Calculated properties

1. ordered In₀.₈Al₀.₂P₀.₂As₀.₈ (I4̄m2), fixed In₄AlPSb₄ cell: PBEsol calculated VBM–CBM gap 0.0 eV
2. Pt₂CoIn (P4/mmm): PBEsol atomic volume 15 A^3/atom
3. GeO₂ (I4/m): LDA calculated lowest direct bandgap 2.931 eV; vs measured: GeO2 (rutile, P42/mnm): band gap 4.68 eV (10 K, optical absorption)
4. Ba₂Bi₂O₂S₃ (C2/m), biaxially strained by -2.25% in the (100) plane: CHGNet 0.3.0 (machine-learned potential) atomic volume 25 A^3/atom
5. MgTiZn6 (P4/mmm): PET-OMat-S (machine-learned potential) K_0 75 GPa
6. NiAu₂Zn₃ (P4/mmm): SevenNet-0 (machine-learned potential) (remark: without LO-TO splitting) highest phonon wavenumber at q = 0 (without LO–TO splitting) 158 cm-1
7. Ba₄ZrSnO₈ (Cmmm): SCAN+rVV10 (remark: doubtful: it includes the strain energy of another functional's geometry) formation enthalpy -3.1 eV/atom
8. YAu₂Ga₃ (P6/mmm), fixed YRh₂Ga₃ cell: HSE06 near-Fermi-level density of states (DOS, window half-width ≈ 0.2 eV) 0.231 states/eV per atom
9. Ti₂V₂CN (Imm2): LDA near-Fermi-level density of states (DOS, window half-width ≈ 0.2 eV) 0.513 states/eV per atom
10. SnPbSi₂CGe₃ (Cm): PBEsol formation enthalpy 0.4 eV/atom
11. Mn2Fe2PdPt (P2/m): PBEsol (remark: not the ground state) atomic volume 13 A^3/atom
12. ZrSn₂S₂Se₄ (P3m1), -1.2% uniaxial deformation along [0001]: rVV10 wavenumber of the lowest-lying optical phonon at the Brillouin zone centre (negative if imaginary) 21.30 cm-1